First-principles data

crystal  symmetry  system  experimental value  theory  remark  volume [Å³/atom]
AlB₂PAs₂  Imm2, #44  uniaxial strain ∥ [010]: +2%  -  PET-OMat-S (machine-learned potential)  -  16.2
PbSnGeCSi₈  P1, #1  -  -  r2SCAN  -  20.6
Hg5AuCu2  I4/mmm  -  -  r2SCAN+SOC  -  18.6
CuAu-I-type PdMn  -  uniaxial strain ∥ [001]: +3%  unstrained PdMn (P4/mmm): volume = 14.84 Å³/atom (diffraction)  HSE06  -  15.6
WP  P63/mmc  started as wurtzite  WP (Pnma): volume = 14.39 Å³/atom (diffraction)  optB88-vdW  -  18.1
AuIr₂Mg₆  P-3m1, #164  -  -  r2SCAN  -  16.9
eta-Sn₄Au  Ccce, #68  uniaxial strain ∥ [001]: -0.8%  unstrained Sn4Au (Aea2): volume = 24.84 Å³/atom (diffraction)  PET-OMat-S (machine-learned potential)  -  26.4
Ag₂SiSe₃  P2₁/c, #14  -  -  HSE06  -  24.9
Y₂LuLaO₆  Pm, #6  -  -  PET-OMAD-S (machine-learned potential)  doubtful: it relaxed to a cell whose proportions differ from the given one's by over 8%  14.1
ClF  P2₁/c, #14  6 GPa  -  r2SCAN+D3(BJ)  -  14.6
cinnabar-type HgTe  -  -  HgTe (F-43m): volume = 33.85 Å³/atom (diffraction)  PBEsol  -  29.8
Al₅CuAg₄  P-6m2, #187  -  -  r2SCAN  -  15.8